- ordered In₀.₂₅Ga₀.₅Al₀.₂₅P [Pm]: CHGNet 0.3.0 (machine-learned potential) cell volume per atom 21.9 Å3/atom
- SrAlSi [P6̄m2]: r2SCAN meta-GGA cell volume per atom 24.9 Å3/atom
- RuCo [Cmmm]: DFT-LDA (remark: doubtful) cell volume per atom 12.0 Å3/atom
- SnWO₅ [Pmn2₁]: DFT-LDA cell volume per atom 13.9 Å3/atom
- Pb₂TiMnO₆ [P4/mmm]: DFT-LDA cell volume per atom 11.3 Å3/atom
- ordered MoSe₀.₅Te₁.₅ [Pm], +1% biaxial strain in the (001) plane: rev-vdW-DF2 cell volume per atom 24.5 Å3/atom
- BaO [P4/nmm]: r2SCAN+D3(BJ) cell volume per atom 19.9 Å3/atom
- LiRhGa2 [Fm-3m]: CHGNet 0.3.0 (machine-learned potential) cell volume per atom 14.2 Å3/atom; vs measured: volume 13.55 Å³/atom (diffraction)
- LiHf₅ [P6̄2m]: DFT (PBE) cell volume per atom 21.8 Å3/atom
- LiAgO [R3m]: SevenNet-0 (machine-learned potential) cell volume per atom 12.5 Å3/atom
- ordered AlP₀.₂₅As₀.₇₅ [Amm2], -2.4% biaxial strain in the (001) plane: DFT (PBE) cell volume per atom 22.2 Å3/atom
- Ta₂WCN₂ [Pm]: DFT (PBE) cell volume per atom 11.4 Å3/atom
- SnZrSi₂O₈ [I4̄m2]: DFT (PBE) cell volume per atom 11.3 Å3/atom
- Pt₃PdGe₂Si₂ [Pm], +3% biaxial strain in the (001) plane: SevenNet-0 (machine-learned potential) cell volume per atom 16.5 Å3/atom
- BaCdAs₂O₇ [P1̄], +1.5% biaxial strain in the (001) plane: CHGNet 0.3.0 (machine-learned potential) cell volume per atom 15.8 Å3/atom
- ordered W₀.₇₅Mo₀.₂₅O₃ [P4/mmm]: DFT (PBEsol) cell volume per atom 13.8 Å3/atom
- cubic SrZrO₃ [Pm3̄m]: MACE-MPA-0 (machine-learned potential) cell volume per atom 14.8 Å3/atom; vs measured: SrZrO3 (Pnma): volume 13.79 Å³/atom (diffraction)
- Zn₅Sn [R32], at 5 GPa: DFT (PBE) cell volume per atom 17.2 Å3/atom
- HfPd₅ [F4̄3m], at 10 GPa: DFT (PBE) cell volume per atom 15.6 Å3/atom
- TaOsAgZn [P4mm], at 8 GPa: PET-OMat-S (machine-learned potential) cell volume per atom 15.5 Å3/atom
- Hf₅NbC₄ [P3̄m1]: DFT (PBEsol) cell volume per atom 14.5 Å3/atom
- KNbO3 [C2/m]: r2SCAN+D3(BJ)-ATM cell volume per atom 15.7 Å3/atom; vs measured: KNbO3 (P4mm): volume 12.98 Å³/atom (diffraction)
- Ta₂O₅ [Pmmn]: DFT (PBEsol) cell volume per atom 13.8 Å3/atom; vs measured: Ta2O5 (Pmmm): volume 12.73 Å³/atom (diffraction)
- WAg [Pm3̄m], at 8 GPa: DFT-LDA cell volume per atom 15.2 Å3/atom
- NaInO₂ [R3̄m], at 20 GPa: PET-OMAD-S (machine-learned potential) cell volume per atom 10.7 Å3/atom
- MgZn₅O₆ [P4̄m2]: DFT (PBE) cell volume per atom 12.4 Å3/atom
- Mg₂PdZn [P4/mmm], +0.5% uniaxial strain along [001]: revTPSS cell volume per atom 16.3 Å3/atom
- Ba₂SrTi₃O₉ [Cm], +1.5% biaxial strain in the (001) plane: rigid-ion Morse (force field) (remark: doubtful) cell volume per atom 12.8 Å3/atom
- ordered MgGe₀.₅Si₀.₅N₂ [Pc], +2.25% uniaxial strain along [100]: DFT-LDA cell volume per atom 11.1 Å3/atom
- AlB2-type MoB₂: WC cell volume per atom 8.7 Å3/atom; vs measured: volume 8.36 Å³/atom (diffraction)
- MnFePtPd [Pmmm]: DFT (PBEsol) (remark: not the ground state) cell volume per atom 13.7 Å3/atom
- Rb2PbSnI6 [P4/mmm]: revPBE+D3(BJ) cell volume per atom 48.9 Å3/atom